Q: What does DFT-r2SCAN give for Y$_2$VFeO$_2$Se$_4$ (#12) (remark: doubtful: the cell isn't fully relaxed)?
A: The average DOS within approximately ±0.4 eV of the Fermi level is 0.319 states/eV per atom, the spin polarization near the Fermi level is 42.87 %, the largest atomic spin magnetic moment is 2.940 μ_B and the mixing energy relative to YVOSe$_2$ and YFeOSe$_2$ in the C2/m structure is -1.604 meV per atom.

Q: What does DFT-r2SCAN give for orthorhombic Ta2NbWRu2 (Cmmm)?
A: The d$_{max}$ from Ru to its first coordination shell is 3.214 Å.

When CoB (Pnma) is measured, the density is 7.25 g/cm³ (291 K).
Task: estimate the DFT-r2SCAN result for CoB (cobalt monoboride) (#63).
Answer: a 2.841 Å, length of lattice vector b 7.123 Å, c lattice constant 3.014 Å, calculated density 7.594 g/cm3, ⟨d$_{NN}$⟩ 1.942 Å and shortest interatomic distance involving Co 2.052 Å

Q: What does r2SCAN+D3(BJ) give for SrV2PdS8 (P-3)?
A: The volume is 21 Å^3/atom.

Task: estimate the OFR2 result for PtIr$_2$ (#164).
Answer: average DOS within approximately ±0.2 eV of the Fermi level 1.158 states/eV per atom and average Fermi velocity 4.792 10⁵ m/s

Task: estimate the PET-OMAD-S (machine-learned potential) result for ScAsSe$_3$ (#11).
Answer: formation enthalpy -0.9 eV atom⁻¹

Task: estimate the DFT (LDA) result for KBa$_2$ReO$_6$ (#225) (remark: doubtful: it includes the strain energy of another functional's geometry).
Answer: formation enthalpy -2.5 eV atom⁻¹

Task: estimate the DFT-PBEsol result for AgCuCl$_6$ (#148) (remark: without LO-TO splitting).
Answer: top zone-centre optical mode 294 cm-1

Q: What does PET-OMAD-S (machine-learned potential) give for Nb4N3 (Cmmm)?
A: The formation enthalpy is -1.2 eV atom⁻¹.

Task: estimate the DFT-r2SCAN result for La3TlZn2 (P-3m1) (remark: doubtful: the cell and its end members may not have kept one structure).
Answer: mixing energy relative to LaTl and LaZn in the Pm$\bar{3}$m structure 18.88 meV per atom

Task: estimate the PET-OMAD-S+D3(BJ) (machine-learned potential) result for ordered Ge$_{0.2}$Si$_{0.8}$C (#82) (remark: without LO-TO splitting).
Answer: top zone-centre optical mode 856 cm-1

As measured, TiAl2 (Cmmm) has a volume of 16.09 Å³/atom (diffraction).
Q: What does DFT-r2SCAN give for TiAl2 (P6222)?
A: The volume is 17 Å^3/atom.